1. K₆HgTe₄ (#186): PET-MAD-S 1.6 (machine-learned potential) ΔHf -1.13 eV per atom
2. alpha-gallium nitride, +1% biaxial strain in the (0001) plane: GW (G0W0 from PBE) calculated smallest valence-to-conduction band gap at the same k-point 2.661 eV [experiment: unstrained GaN (2H, P63mc): band gap = 3.39 eV (300 K)]
3. CuFePt3Ni3 (P-4m2): PET-OMat-S (machine-learned potential) shear modulus (VRH average) 76.11 GPa, polycrystalline Young's modulus (Hill) 201.2 GPa, elastic stiffness c11 246.3 GPa, elastic stiffness c12 161.3 GPa, elastic stiffness c13 151.7 GPa, elastic stiffness c33 268.7 GPa
4. MgCdZnS₃ (#156): GGA-PBEsol ΔHf -0.84 eV per atom
5. VSn₂S₆ (#164), -2% uniaxial strain along [11-20]: DFT-LDA electronic DOS in a window of about ±0.2 eV centered on the Fermi energy 0.269 states/eV per atom, electron spin polarization in an energy window around EF 85.23 %, largest atomic spin magnetic moment 1.346 μB
6. AlN (aluminum nitride) (#216): GW (G0W0 from PBE) calculated smallest valence-to-conduction band gap at the same k-point 5.761 eV [experiment: AlN (F-43m): smallest direct gap = 5.93 eV (film, spectroscopic ellipsometry)]
7. α-lithium aluminum oxide (#166), +2% biaxial strain in the (0001) plane: PBE+D3(BJ) V/N 8.3 Å³/atom [experiment: unstrained LiAlO2 (P41212): volume = 10.52 Å³/atom (diffraction)]
8. Ge2Si (I4/mmm): DFT-LDA electronic DOS in a window of about ±0.2 eV centered on the Fermi energy 0.461 states/eV per atom, Fermi-surface average of vF 12.10 10⁵ m/s, total-energy difference E − E_Pmn21 350.8 meV/atom
9. ordered Mg₀.₂₅Zn₀.₇₅Te (#121): HSE06@PBE calculated smallest valence-to-conduction band gap at the same k-point 2.340 eV [experiment: Mg0.25Zn0.75Te (alloy, F-43m): band gap = 2.4 eV (UV-vis-NIR transmittance)]
10. InCu₇O₄ (#10), +1.5% biaxial strain in the (100) plane: GGA-PBE d_max from Cu to its first coordination shell 1.898 Å, lattice strain Δd/d0 of the (100) planes -2.511 %
11. MoTe₂ (molybdenum ditelluride), two-dimensional crystal: HSE06@PBE ionisation energy 4.96 eV
12. H₂PbRu₂As₂O₁₀ (#12): PET-OMat-S (machine-learned potential) (remark: not the ground state; without LO-TO splitting) maximum zone-center phonon frequency (no LO-TO splitting) 3140 1/cm
13. SrPbSn₂O₆ (#38), -1.5% uniaxial strain along [010]: MACE-MPA-0 (machine-learned potential) V/N 13.8 Å³/atom
14. ZrCu (Pm-3m): GGA-PBEsol (remark: without LO-TO splitting) maximum zone-center phonon frequency (no LO-TO splitting) 160 1/cm
15. FeNbSe₄ (#10): rev-vdW-DF2 net spin moment 0.13 μ_B/atom
16. InTe (indium monotelluride) (#194): PBE+D3 V/N 30.7 Å³/atom [experiment: InTe (Fm-3m): volume = 29.22 Å³/atom (diffraction)]
17. IrTe₂ (iridium ditelluride) (#12), +2% biaxial strain in the (001) plane: GGA-PBEsol electronic DOS in a window of about ±0.2 eV centered on the Fermi energy 0.194 states/eV per atom, strain energy per atom 11.40 meV/atom, average in-plane stress (tensile positive) 3.850 GPa
18. Na4Mg2SeS3 (Fmm2), +4.5% uniaxial strain along [010], other dimensions held: GGA-PBEsol static relative permittivity 7.5
19. RbZnCO₃F (#187): PBE+D3 V/N 13.8 Å³/atom
20. HfZrTi₂Se₈ (#6): GGA-PBE calculated smallest valence-to-conduction band gap at the same k-point 0.333 eV
21. MoMnZnAl₉ (#187): revPBE net spin moment 0.11 μ_B/atom
22. ordered Sn₀.₁Si₀.₄Ge₀.₅ (#44), +2% biaxial strain in the (001) plane: r²SCAN lattice parameter along the a axis 4.074 Å, length of lattice vector b 20.39 Å, cell length c 5.573 Å, theoretical density 4.262 g/cm^3, mean nearest-neighbor separation 2.437 Å, d_min(Si–first shell) 2.413 Å
23. Pd4GeSi (P-6m2), at 6 GPa: revPBE electronic DOS in a window of about ±0.2 eV centered on the Fermi energy 0.484 states/eV per atom
24. Rb₂MgF₄ (#139), on the lattice of K2MgF4: HSE06@PBE calculated band gap 9.28 eV
25. NaZn₂ (#191): r²SCAN electronic DOS in a window of about ±0.2 eV centered on the Fermi energy 0.337 states/eV per atom, Fermi-surface average of vF 9.510 10⁵ m/s
26. HfTiSi₂O₈ (#71): PBEsol+U hole effective mass mh* harmonically averaged over directions 1.679 m_e
27. Pr₂O₃ (praseodymium(III) oxide) (#164), +0.5% uniaxial strain along [0001]: MS2 net spin moment 0.80 μ_B/atom
28. GeSb₂Se₄, two-dimensional crystal: GGA-PBE (remark: doubtful) EA 5.62 eV
29. W₂MoS₆, two-dimensional crystal, +4.8% uniaxial strain along a shortest lattice vector, other dimensions held: HSE03 calculated band gap 1.76 eV
30. NaZnHCl2 (Pmmm): PET-OMat-S (machine-learned potential) V/N 17.7 Å³/atom
31. In₂Ga₂SSe₃ (#156), +1% biaxial strain in the (0001) plane: r²SCAN+D3(BJ) lattice parameter along the a axis 3.879 Å, cell length c 16.27 Å, theoretical density 4.997 g/cm^3, mean nearest-neighbor separation 2.528 Å, d_min(Ga–first shell) 2.422 Å, d_max from Ga to its first coordination shell 2.493 Å
32. ordered Sc₀.₅In₀.₅N (#166), at 4 GPa: GGA-PBE lattice parameter along the a axis 3.260 Å, cell length c 15.63 Å, theoretical density 6.503 g/cm^3, mean nearest-neighbor separation 2.270 Å, d_min(Sc–first shell) 2.249 Å, d_max from Sc to its first coordination shell 2.249 Å